At the HISS level, monoclinic Cd2Ge2P3As [C2, No. 5] shows a calculated Eg of 1.9 eV. At the DFT (LDA) level, tetragonal SnAl2S [I-42d, No. 122] shows a calculated Eg^dir of 1.322 eV. At the DFT-PBEsol level, cubic GaLu3N [Pm-3m, No. 221] shows a lowest ω_opt(Γ) (< 0 if imaginary) of 103.1 cm⁻¹, an e-ph coupling constant of 0.238 and a mean free path le of conduction electrons at 300 K of 9.449 nm. According to DFT-HSE06, orthorhombic V2NbHfC4 [Pmm2, No. 25] has an E_f of -0.6 eV atom⁻¹. At the DFT-HSE06 level, rhombohedral Zn4MgSe2Te3 [R3m, No. 160] (-1% [1-100] uniaxial strain) shows a calculated Eg^dir of 1.534 eV, a strain energy Es of 0.529 meV/atom and a tension-positive uniaxial stress of -0.617 GPa. According to DFT-PBEsol, tetragonal BiCo2Zr2Sb [P-4m2, No. 115] (superlattice period 1 + 1) has a calculated Eg of 1.0 eV. At the BEEF-vdW level, hexagonal chromium diphosphide [P-6m2, No. 187] shows a lowest ω_opt(Γ) (< 0 if imaginary) of 296.2 cm⁻¹. At the DFT-HSE06 level, monoclinic SrBa4N2S2 [C2/m, No. 12] shows a bulk modulus B0 of 38 GPa. At the r²SCAN+rVV10 level, rhombohedral Ag3NO3S [R3c, No. 161] (remark: doubtful) shows a hole effective mass mh* harmonically averaged over directions of 2.176 m_0. According to DFT (LDA), rhombohedral CdMg4S5 [R3m, No. 160] has a volume of 23 Å3/atom. At the r²SCAN+SOC level, hcp cadmium (external pressure of 1.5 GPa) shows an electronic density of states near the Fermi level (within about 0.2 eV) of 0.198 states/eV per atom and an average Fermi velocity of 15.05 10⁵ m/s. Experimentally, Ga5As4P (alloy, F-43m) has a band gap of 1.62 eV (300 K). According to DFT-HSE06, Ga5As4P [Imm2] has a calculated Eg^dir of 1.628 eV. At the PET-OMAD-S (machine-learned potential) level, hexagonal AlInO3 [P63/mmc, No. 194] shows a volume of 11 Å3/atom. At the DFT-HSE06 level, trigonal TlMgO6I [P312, No. 149] shows a calculated Eg^dir of 2.408 eV. According to DFT-PBEsol, orthorhombic AlZnNO [Pca21, No. 29] has an ε(0) of 9. According to r²SCAN+D3(BJ), rhombohedral HfK2I6 [R-3, No. 148] has an E_f of -1.6 eV atom⁻¹.